DFT results

crystal & space group & functional & result & measured \\
\hline
BiNbO2Cl4 & Pm & hybrid DFT (HSE06) & calculated least direct gap 1.84 eV & - \\
Ag2HgSiSe4 & Pc & hybrid DFT (HSE06) & calculated least direct gap 1.40 eV & - \\
cubic ScHO & F-43m & hybrid DFT (HSE06) & calculated least direct gap 5.01 eV & - \\
Sr2AlNbO6 & Fm-3m & hybrid DFT (HSE06) & calculated least direct gap 4.53 eV & - \\
monoclinic BiTaO$_{4}$ & C2/c & hybrid DFT (HSE06) & calculated least direct gap 4.21 eV & BiTaO4 (P-1): band gap = 3.06 eV (powder, UV-vis diffuse reflectance) \\
orthorhombic CaPbBr$_{4}$ & Pnc2 & rev-vdW-DF2 & calculated least direct gap 3.14 eV & - \\
orthorhombic Mg$_{2}$HgTe$_{3}$ & Imm2 & r2SCAN+rVV10 & calculated least direct gap 1.68 eV & - \\
BiB3O6 & Pca21 & hybrid DFT (HSE06) & calculated least direct gap 5.46 eV & - \\
monoclinic LiW$_{2}$N$_{4}$H$_{3}$ & Pm & hybrid DFT (HSE06) & calculated least direct gap 2.77 eV & - \\
monoclinic K$_{2}$Si$_{4}$O$_{9}$ & C2 & DFT (r2SCAN) & calculated least direct gap 5.30 eV & - \\
spinel HgAl$_{2}$S$_{4}$ & - & hybrid DFT (HSE06) & calculated least direct gap 2.37 eV; calculated band gap with spin-orbit coupling 2.33 eV & - \\
rhombohedral Bi$_{2}$OTe$_{2}$ & R-3m & hybrid DFT (HSE06) & calculated least direct gap 1.05 eV & - \\
orthorhombic KHClF & Ima2 & hybrid DFT (HSE06) & calculated least direct gap 6.54 eV & - \\
triclinic MgHgPO$_{4}$ & P-1 & hybrid DFT (HSE06) & calculated least direct gap 4.21 eV & - \\
Hf5Ti3Ge4O24 & C2 & PBE0 & calculated least direct gap 5.28 eV; density 7.70 g/cm³ & - \\
ZnZr(BO3)2 & R-3 & hybrid DFT (HSE06) & calculated least direct gap 5.90 eV & - \\
gamma-GeSe & P63mc & hybrid DFT (HSE06) & calculated least direct gap 0.34 eV & GeSe (orthorhombic layered, Pnma): smallest direct gap = 1.21 eV (300 K, photoreflectance) \\
orthorhombic CuAl$_{2}$SbSe$_{2}$ & Cmc2$_{1}$ & hybrid DFT (HSE06) & calculated least direct gap 1.25 eV & - \\
3R-MoSe$_{2}$ & R3m & hybrid DFT (HSE06) & calculated least direct gap 1.80 eV & MoSe2 (P63/mmc): smallest direct gap = 1.47 eV (single crystal, optical absorption) \\
monoclinic VP$_{4}$ & C2/c & DFT (r2SCAN) & calculated least direct gap 0.54 eV & - \\
Na2TeI2Cl4 & C2/m & hybrid DFT (HSE06) & calculated least direct gap 2.55 eV & - \\
rhombohedral CdZnGe$_{2}$O$_{6}$ & R-3 & hybrid DFT (HSE06) & calculated least direct gap 4.03 eV; density 6.57 g/cm³ & - \\
rhombohedral Na$_{2}$TlAgF$_{6}$ & R3 & hybrid DFT (HSE06) & calculated least direct gap 3.55 eV; density 5.15 g/cm³; energy above competing phases 0 meV/atom & - \\
orthorhombic LiBeAs & Pnma & HSE06+D3 & calculated least direct gap 2.21 eV; density 3.92 g/cm³; energy above competing phases 5 meV/atom & LiBeAs (ZrSiS type, P4/nmm): density = 3.41 g/cm³ (single crystal) \\